crystal; symmetry; case; functional; remark; result; expt.
ZrSnSe₂Te₂; C2/m; -; r2SCAN+D3(BJ); "doubtful: it relaxed to a cell whose proportions differ from the given one's by over 8%; without LO-TO splitting"; highest zone-center phonon 229 cm⁻¹; -
Xe; Fm-3m; -; r2SCAN+D3(BJ); -; volume 61 Å³ per atom; -
ZnRu₃Mn₂; P-3m1; -; DFT-r2SCAN; doubtful; "density 9.898 g/cm³; mean distance to the nearest neighbour 2.569 Å; lattice constant a 4.229 Å; lattice constant c 10.37 Å; mean distance from the Ru site to its first shell of neighbours 2.722 Å"; -
mitrofanovite Pt₃Te₄; -; pressure: 1 GPa; DFT-PBEsol; -; calculated band gap 0.0 eV; Pt3Te4 (trigonal layered mitrofanovite, R-3m) at ambient pressure: band gap = 0 eV (metallic, no gap)
MgSiO₃ post-perovskite; -; -; DFT-HSE06; -; "lattice constant a 2.679 Å; lattice constant b 9.081 Å; lattice constant c 6.641 Å; density 4.127 g/cm³; mean distance to the nearest neighbour 1.840 Å; shortest distance from Si to its first shell of neighbours 1.787 Å"; MgSiO3 (enstatite, Pbca): density = 3.19 g/cm³ (initial density before shock)
WNb₂Si₃C₆; P3m1; +6.75% [11-20]/[0001] shear strain; vdW-DF3-opt1; doubtful: the average over energy may be far from the value at the Fermi level itself, and can even change the other way; density of states within about 0.4 eV of the Fermi level 0.381 states/eV per atom; -
C₆H₂₂N₂O₆P₂; P2₁/c; -; HSE06+D3(BJ); -; electron effective mass 1.59 electron masses; -
SbSeBr; P3m1; -; HSEsol; -; "calculated smallest direct gap 1.318 eV; median energy of the optical transitions 4.029 eV"; -
MnSrNa₂P₂O₈; P-3m1; in the unit cell of Na₂BaMnP₂O₈; DFT-HSE06; -; "mean distance to the nearest neighbour 1.769 Å; mean distance from the Sr site to its 6 nearest neighbours 2.709 Å"; -
Cu₂Rh₇Sr₃; R-3m; pressure: 10 GPa; DFT-PBEsol; -; volume 16 Å³ per atom; -
La3AgN3; P4/mmm; -; DFT-PBEsol; -; volume 18 Å³ per atom; -
Ga4Al4Se7S; P3m1; +4.5% biaxial strain in the (0001) plane; mBEEF; -; calculated smallest direct gap 0.610 eV; -